* monoclinic Mg2Pd5Au5 in C2/m, neutral antisite Pd on the Mg sublattice, 36-atom host supercell: r2SCAN average outward movement of the atoms coordinating the defect site 0.007 Å, largest displacement of a host atom 0.033 Å
* chalcopyrite AgAlS2 in I-42d, Cd substituting for Ag, 1 in 8: r2SCAN a-axis length 5.781 Å, lattice parameter c 10.34 Å, doped-site bond distance d_avg, averaged over the 4 nearest neighbours 2.666 Å, volume change per atom 1.670 %
* TaV3Ga2C2 in P3m1, (11-20) surface, 5.9 Å film: r²SCAN+D3(BJ)-ATM (remark: doubtful: it includes the strain energy of another functional's geometry) surface energy γ 2.96 J/m^2
* triclinic Pb7S2Se3Te2 in P-1: SCAN theoretical largest eigenvalue gap in the neighborhood of the Fermi level 0.682 eV, theoretical energy gap between occupied and unoccupied states 0.682 eV
* monoclinic Zr6N5 in C2/m, N-site O (site 1 of 3), 1-in-15 replacement: r2SCAN energy of substitution -1.24 eV
* Zr3NbN4 in R-3m, (11-20) surface, 4.8 Å film: HSE06 E_vac − E_F 3.06 eV
* hexagonal HfCuZn in P-6m2, (11-20) surface, 10.7 Å thick film: HSE06 near-Fermi-level density of states (DOS, window half-width ≈ 0.2 eV) 0.617 states/eV per atom
* In8Sn3 in C2/m: WC near-Fermi-level density of states (DOS, window half-width ≈ 0.4 eV) 0.453 states/eV per atom
* tetragonal NbIr in P4/mmm, Nb-site Ti, 1-in-16 replacement: r2SCAN near-Fermi-level density of states (DOS, window half-width ≈ 0.4 eV) 0.805 states/eV per atom
* cubic FeNiRh4S8 in F-43m: MACE-MPA-0 (machine-learned potential) aggregate shear-wave velocity V_S 2.757 km/s, Debye temperature from elastic wave velocities 361.4 K
* tetragonal Na2H4AlO4Cl in P4/nmm, neutral missing Na atom, 48-atom host supercell, chemical potentials taken from the elemental phases: TM (remark: doubtful: it includes the strain energy of another functional's geometry) formation energy E_f 5.44 eV
* half-Heusler ErNiSb in F-43m, (110) surface, 8.8 Å film: PBEsol+DMFT maximum long-time d-shell magnetic moment in the paramagnetic phase 0.043 Bohr magnetons, maximum instantaneous local moment of a d shell 0.958 Bohr magnetons
* tetragonal Mg4GaSn in P4/mmm: PBEsol near-Fermi-level density of states (DOS, window half-width ≈ 0.4 eV) 0.339 states/eV per atom, Hill-averaged shear modulus G_H 25.39 GPa, E_VRH 63.87 GPa, elastic constant C11 77.65 GPa, elastic constant C12 23.32 GPa, elastic constant C13 29.56 GPa
* beta-InSe in P63/mmc, Ti substituting for In, 1 in 16: B1WC theoretical largest eigenvalue gap in the neighborhood of the Fermi level 0.488 eV, theoretical energy gap between occupied and unoccupied states 0.000 eV, net spin magnetic moment per cell 1 Bohr magnetons, maximum site-projected spin moment 0.824 Bohr magnetons; vs experimental value: undoped InSe (P63/mmc): band gap 1.27 eV (300 K, optical absorption)
* orthorhombic MgCoCrS4 in Imma, neutral missing S atom (next to 2 Co, 1 Cr and 1 Mg), 28-atom host supercell: PBEsol theoretical energy gap between occupied and unoccupied states 0.054 eV
* tetragonal ordered Na2Cd0.5Hg0.5SnSe4 in P-42m: r2SCAN hole effective mass m_h* harmonically averaged over directions 0.735 mₑ, ΔH_mix relative to Na2HgSnSe4 (I-42m) and Na2CdSnSe4 (I-42m) 0.109 meV per atom
* rhombohedral ordered LaIn0.25Ga0.75 in R-3m, (11-20) surface, 8.0 Å thick film: PBEsol (remark: doubtful: the cell's symmetry or starting geometry may have kept it from a lower structure) surface energy γ 0.97 J/m^2
* monoclinic HfS2Cl2 in C2/m, sheet, 2 ML: r²SCAN+D3(BJ) cleaving energy 0.26 J/m^2
* orthorhombic VCr in Cmmm, (010) surface, 4.1 Å thick film: PBEsol surface energy γ 3.13 J/m^2
* monoclinic VSnS4 in C2/m, sheet, 1L: HSE06+D3(BJ) magnetic moment 0.17 μB/atom
* LN-type zinc tin trioxide: PBEsol theoretical largest eigenvalue gap in the neighborhood of the Fermi level 1.201 eV, theoretical energy gap between occupied and unoccupied states 1.201 eV; vs experimental value: band gap 3.4 eV
* tetragonal Fe3PtNi4 in I4/mmm: r²SCAN+rVV10 near-Fermi-level density of states (DOS, window half-width ≈ 0.4 eV) 0.586 states/eV per atom, spin polarization near E_F -54.40 %, maximum site-projected spin moment 3.184 Bohr magnetons
* monoclinic Cd7BiSe8 in Cm, dopants close together: HSE06 theoretical largest eigenvalue gap in the neighborhood of the Fermi level 1.204 eV, theoretical energy gap between occupied and unoccupied states 0.061 eV
* hexagonal RbVBr3 in P63/mmc, neutral missing vanadium atom, 30-atom host supercell: r2SCAN theoretical largest eigenvalue gap in the neighborhood of the Fermi level 1.124 eV, theoretical energy gap between occupied and unoccupied states 0.311 eV
* Ti2InN MAX phase, (10-10) surface, 5.3 Å thick film: PBEsol E_vac − E_F 4.02 eV
* tetragonal Sc2As in P4/nmm: HSE06 theoretical bandgap 0.00 eV
* triclinic Gd3CuO6 in P-1, (110) surface, 11.8 Å thick film: HSE06 (remark: doubtful: the cells may differ in a second way, such as a distortion that only some of them made, so their differences needn't come from the stated change) E_vac − E_CBM 4.50 eV
* trigonal Rh2Pt in P-3m1, Pt-site Ag, 1-in-9 replacement: MACE-MPA-0 (machine-learned potential) energy of substitution 0.67 eV
* Mn5Si3-type Y5Si3, Y-site Ca (15-fold site), x_Ca = 10%: LDA near-Fermi-level density of states (DOS, window half-width ≈ 0.4 eV) 0.661 states/eV per atom
* monoclinic aluminum(III) oxide in Cm, neutral missing O atom (3-fold site), O-rich case, periodic cell with 30 atoms: PBEsol+D3(BJ) (remark: doubtful: it includes the strain energy of another functional's geometry) formation energy E_f 6.70 eV
* β-Ti3Au: LDA near-Fermi-level density of states (DOS, window half-width ≈ 0.4 eV) 1.146 states/eV per atom
* triclinic ordered Sn0.25Ge0.5Si0.25Te1.25S0.75 in P1: r2SCAN conduction-band effective mass 0.48 mₑ